{"compound": "GeInSbTe₄", "system": "two-dimensional (2D) nanosheet", "method": "HSE06@PBE", "calculated Eg (direct) [eV]": 1.058}
{"compound": "mercury zinc telluride (Hg₂ZnTe₃)", "space_group": "#5", "method": "hybrid DFT (HSE06)", "calculated Eg (direct) [eV]": 1.474}
{"compound": "ZrGeSi2O8", "space_group": "P2/m", "method": "PBE0@PBE", "calculated Eg (direct) [eV]": 4.174}
{"compound": "ordered Hf₀.₂₅Zr₀.₇₅O₂", "space_group": "#71", "method": "DFT (PBEsol)", "calculated Eg (direct) [eV]": 3.457}
{"compound": "scandium aluminum arsenide (ScAlAs₂)", "space_group": "#156", "system": "keeping the GaAlAs₂ lattice", "method": "WC", "calculated Eg (direct) [eV]": 1.597}
{"compound": "Li2NbAsO6", "space_group": "R-3", "method": "HSE06@PBE", "calculated Eg (direct) [eV]": 4.558}
{"compound": "ZrS2", "space_group": "P21/c", "system": "-1.6% biaxial strain in the (010) plane", "method": "PBE0@PBE", "calculated Eg (direct) [eV]": 2.518}
{"compound": "Pb2SnSeTe2", "space_group": "Imm2", "system": "+1.6% biaxial strain in the (010) plane", "method": "PBEsol0", "calculated Eg (direct) [eV]": 1.193}
{"compound": "ZnSiN2", "space_group": "P3m1", "system": "+1% uniaxial strain along [0001], other dimensions held", "method": "DFT (PBEsol)", "calculated Eg (direct) [eV]": 0.671}
{"compound": "Li2ZrWO6", "space_group": "R3", "method": "DFT (PBEsol)", "calculated Eg (direct) [eV]": 3.213}
{"compound": "HfOF₂", "space_group": "#123", "system": "3 GPa", "method": "hybrid DFT (HSE06)", "calculated Eg (direct) [eV]": 5.580}
{"compound": "SnSiO4", "space_group": "P21/c", "system": "at 7.5 GPa", "method": "hybrid DFT (HSE06)", "calculated Eg (direct) [eV]": 4.337}
{"compound": "GeScSbTe₄", "system": "two-dimensional (2D) nanosheet", "method": "DFT (LDA)", "calculated Eg (direct) [eV]": 0.714}
{"compound": "ordered Ga₀.₅Al₀.₅BN₂", "space_group": "#156", "method": "HSE06@PBE", "calculated Eg (direct) [eV]": 1.752}
{"compound": "cuprite-type Ag₂O", "space_group": "#224", "method": "GW (G0W0@PBE)", "remark": "doubtful: the k-mesh, or the interpolation on it, may be too coarse", "calculated Eg (direct) [eV]": 1.097, "expt.": "band gap = 1.2 eV (300 K)"}
{"compound": "demicheleite-(Cl) (BiSCl)", "space_group": "#62", "system": "-1% biaxial strain parallel to (001)", "method": "r²SCAN+D3(BJ)", "calculated Eg (direct) [eV]": 2.324, "expt.": "unstrained BiSCl (SbSI type, Pnma): band gap = 1.89 eV"}
{"compound": "Hf2Zr2GeO10", "space_group": "R-3m", "method": "DFT (PBEsol)", "calculated Eg (direct) [eV]": 2.420}
{"compound": "TiSi₂O₆", "space_group": "#21", "system": "+2% biaxial strain parallel to (001)", "method": "PBE0", "calculated Eg (direct) [eV]": 6.569}
{"compound": "ordered Sn₀.₅Ge₀.₅S₀.₅Se₀.₅", "space_group": "#11", "system": "-1.5% biaxial strain parallel to (001)", "method": "HSE06@PBE", "calculated Eg (direct) [eV]": 1.292}
{"compound": "barium titanium tin oxide (Ba₂TiSnO₆)", "space_group": "#123", "method": "hybrid DFT (HSE06)", "calculated Eg (direct) [eV]": 3.538}
{"compound": "yttrium gallium aluminum nitride (YGaAl₄N₆)", "space_group": "#8", "system": "+4.5% biaxial strain parallel to (100)", "method": "HSE06@PBE", "calculated Eg (direct) [eV]": 3.731}
{"compound": "SnGeSi₄", "space_group": "#44", "method": "DFT (PBEsol)", "calculated Eg (direct) [eV]": 0.218}
{"compound": "3R-MoTe₂", "system": "1 GPa", "method": "PW91", "calculated Eg (direct) [eV]": 1.081, "expt.": "MoTe2 (P63/mmc) at ambient pressure: smallest direct gap = 1.06 eV (spectroscopic ellipsometry)"}
{"compound": "AgSbBr₄", "space_group": "#156", "method": "hybrid DFT (HSE06)", "calculated Eg (direct) [eV]": 1.937}
{"compound": "Sn5SSeTe3", "space_group": "I4mm", "method": "hybrid DFT (HSE06)", "calculated Eg (direct) [eV]": 0.274}
{"compound": "titanium tungsten oxide (TiWO₅)", "space_group": "#25", "system": "keeping the HfWO₅ lattice", "method": "DFT (PBEsol)", "calculated Eg (direct) [eV]": 0.603}
{"compound": "ordered Hf₀.₅Zr₀.₅Si₀.₅Ge₀.₅O₄", "space_group": "#119", "method": "HSE06@PBE", "calculated Eg (direct) [eV]": 6.886}
{"compound": "Ge₁₁Si", "space_group": "#8", "method": "DFT (PBEsol)", "remark": "doubtful: the gap is so narrow that the bands may be crossed or inverted", "calculated Eg (direct) [eV]": 0.134}
{"compound": "LiNbO3-type ZnTiO3", "space_group": "R3c", "method": "DFT (PBE)", "calculated Eg (direct) [eV]": 2.931, "expt.": "ZnTiO3 (R-3): band gap = 3.1 eV"}
{"compound": "ordered Sn₀.₅Ge₀.₅Se₀.₂₅Te₀.₇₅", "space_group": "#6", "system": "uniaxial [100] strain of -0.75%", "method": "HSE06@PBE", "calculated Eg (direct) [eV]": 0.712}
{"compound": "8H-ZnS", "space_group": "P63mc", "system": "-4.5% biaxial strain in the (0001) plane, other dimensions held", "method": "HSE06@PBE", "calculated Eg (direct) [eV]": 3.696, "expt.": "unstrained ZnS (8H, P63mc): band gap = 3.83 eV"}
{"compound": "wurtzite BeTe", "space_group": "#186", "system": "uniaxial [112̄0] strain of +0.75%", "method": "DFT (PBE)", "calculated Eg (direct) [eV]": 2.723, "expt.": "unstrained BeTe (F-43m): smallest direct gap = 4.2 eV"}